Mo3 N4 Zr1 (C2/m, no. 12) by PET-OMat-S (machine-learned potential) => G_VRH 94.20 GPa, E_Hill 252.9 GPa, νH 0.342, longitudinal sound speed in the polycrystalline material 6.835 km/s, vt (polycrystal) 3.348 km/s, Debye temperature from elastic constants 507.3 K
Fe17 Th2 (R-3m, no. 166) by MACE-MPA-0 (machine-learned potential) => G_VRH 52.26 GPa, E_Hill 137.2 GPa, elastic constant C11 183.5 GPa, elastic constant C12 94.59 GPa, elastic constant C13 84.16 GPa, elastic constant C33 208.3 GPa
Ga1 In2 La1 O6 (R3, no. 146) by MACE-MPA-0+D3(BJ) (machine-learned potential) => G_VRH 54.26 GPa, E_Hill 143.7 GPa, elastic constant C11 250.5 GPa, elastic constant C12 132.9 GPa, elastic constant C13 82.40 GPa, elastic constant C33 171.8 GPa
chalcopyrite MgSnAs2 by r²SCAN => G_VRH 25.24 GPa, E_Hill 65.49 GPa, elastic constant C11 75.69 GPa, elastic constant C12 42.24 GPa, elastic constant C13 43.73 GPa
BN (F-43m) by GFN1-xTB (tight binding) => G_VRH 359.4 GPa, E_Hill 824.7 GPa, elastic constant C11 752.0 GPa, elastic constant C12 208.6 GPa, elastic constant C44 433.4 GPa [experimental value: shear modulus = 405 GPa (cubic, polycrystal, 298 K), Young's modulus = 847 GPa (cubic), C11 = 820 GPa (cubic, 298 K), C12 = 190 GPa (cubic, 298 K), C44 = 480 GPa]
2H-Si0.5Ge0.5 by SevenNet-l3i5 (machine-learned potential) => G_VRH 38.51 GPa, E_Hill 98.05 GPa, total energy with respect to the Cm structure 32.40 meV per atom
Nb by GFN1-xTB (tight binding) => G_VRH 36.04 GPa, E_Hill 96.43 GPa, elastic constant C11 140.9 GPa, elastic constant C12 78.17 GPa, elastic constant C44 39.55 GPa [experimental value: shear modulus = 37.27 GPa (bcc), Young's modulus = 110 GPa (polycrystal, 293 K, cast niobium), C11 = 246 GPa (single crystal, 298 K, adiabatic), C12 = 134 GPa, C44 = 29.3 GPa (single crystal, 298 K)]
Pb2SnSSe2 (Immm) by PET-OMat-S (machine-learned potential) => G_VRH 23.40 GPa, E_Hill 60.40 GPa, νH 0.290, longitudinal sound speed in the polycrystalline material 3.353 km/s, vt (polycrystal) 1.822 km/s, Debye temperature from elastic constants 198.4 K
Cs2AgAsCl6 (P4/mmm) by PET-MAD-S 1.6 (machine-learned potential) => G_VRH 13.76 GPa, E_Hill 35.34 GPa, elastic constant C11 60.65 GPa, elastic constant C12 23.83 GPa, elastic constant C13 13.10 GPa, elastic constant C33 35.98 GPa
Ge1 Pb2 Se3 (P-3m1, no. 164) by GGA-PBEsol (remark: doubtful) => G_VRH 35.13 GPa, E_Hill 87.31 GPa, elastic constant C11 99.58 GPa, elastic constant C12 24.48 GPa, elastic constant C13 43.36 GPa, elastic constant C33 87.80 GPa
L12 Ni3Mn (Pm-3m, no. 221) by SevenNet-0 (machine-learned potential) => G_VRH 59.24 GPa, E_Hill 160.2 GPa, elastic constant C11 240.2 GPa, elastic constant C12 151.3 GPa, elastic constant C44 71.80 GPa, νH 0.352
Ir2 Ni1 Si6 (Immm, no. 71) by MACE-MPA-0 (machine-learned potential) => G_VRH 35.42 GPa, E_Hill 99.52 GPa
Cd1 Hg1 Se3 Zn1 (C222, no. 21) by PET-OMat-S (machine-learned potential) => G_VRH 18.20 GPa, E_Hill 48.34 GPa, frequency of the highest optical mode at Γ in the computed cell 192.9 cm-1, energy difference ΔE with respect to the Imm2 ordered configuration 0.003 meV per atom, νH 0.328, longitudinal sound speed in the polycrystalline material 3.417 km/s
As1 Ga3 P2 (I-4m2, no. 119) by GFN1-xTB (tight binding) => G_VRH 35.32 GPa, E_Hill 89.76 GPa, elastic constant C11 118.2 GPa, elastic constant C12 28.89 GPa, elastic constant C13 48.54 GPa, elastic constant C33 98.72 GPa
MgCr2Te4 (Fd-3m), at 5 GPa by GGA-PBE => G_VRH 16.67 GPa, E_Hill 46.38 GPa, elastic constant C11 83.10 GPa, elastic constant C12 64.63 GPa, elastic constant C44 24.75 GPa, largest local magnetic moment (spin contribution) 2.992 Bohr magnetons
Co1 Fe4 Ni3 (I4/mmm, no. 139) by MEAM (force field) => G_VRH 67.01 GPa, E_Hill 180.1 GPa, elastic constant C11 336.5 GPa, elastic constant C12 89.85 GPa, elastic constant C13 145.3 GPa, elastic constant C33 292.0 GPa
ordered CdS0.5Te0.5 (P3m1, no. 156) by GGA-PBEsol (remark: doubtful) => G_VRH 13.57 GPa, E_Hill 37.24 GPa, elastic constant C11 66.84 GPa, elastic constant C12 41.36 GPa, elastic constant C13 35.01 GPa, elastic constant C33 79.87 GPa
open-framework Si (Si24) (Cmcm) by r²SCAN => G_VRH 52.85 GPa, E_Hill 131.3 GPa, νH 0.242, empirically predicted hardness HV 7.981 GPa, longitudinal sound speed in the polycrystalline material 8.495 km/s [experimental value: Si (Fd-3m): shear modulus = 65 GPa, Poisson's ratio = 0.223; Si (cubic, Fd-3m): longitudinal speed of sound = 8.98 km/s (0 K); Si (diamond cubic, Fd-3m): Young's modulus = 179 GPa (298 K); Si (diamond, Fd-3m): Knoop hardness = 1150 kgf/mm² (300 K)]
In1 La2 Lu1 O6 (R3, no. 146) by MACE-MPA-0 (machine-learned potential) => G_VRH 43.67 GPa, E_Hill 116.9 GPa, elastic constant C11 197.6 GPa, elastic constant C12 111.0 GPa, elastic constant C13 83.04 GPa, elastic constant C33 154.3 GPa
C1 O8 Si3 (Cmmm, no. 65) by GGA-PBEsol (remark: doubtful: the cell is unstable against strain in DFT) => G_VRH 125.8 GPa, E_Hill 322.7 GPa
H1 Li1 (P63/mmc, no. 194) by GGA-PBE => G_VRH 21.00 GPa, E_Hill 51.03 GPa, νH 0.215 [experimental value: H1 Li1 (Fm-3m): shear modulus = 35 GPa (polycrystal, 298 K, 7Li isotope, ultrasound), Young's modulus = 79.3 GPa (polycrystal, 298 K, 7Li isotope, Voigt average of single-crystal constants, ultrasound), Poisson's ratio = 0.106 (isotropic average of measured elastic constants)]
Fe5 Ni2 (C2/m, no. 12) by EAM (force field) => G_VRH 71.64 GPa, E_Hill 187.4 GPa
ordered MoS1.75Se0.25 (R3m, no. 160) by SevenNet-l3i5 (machine-learned potential) => G_VRH 9.44 GPa, E_Hill 27.04 GPa, elastic constant C11 81.84 GPa, elastic constant C12 60.48 GPa, elastic constant C13 60.25 GPa, elastic constant C33 79.37 GPa
Ag1 F2 H1 (R-3m, no. 166) by SevenNet-0 (machine-learned potential) => G_VRH 3.50 GPa, E_Hill 10.18 GPa, elastic constant C11 36.76 GPa, elastic constant C12 31.81 GPa, elastic constant C13 36.28 GPa, elastic constant C33 59.91 GPa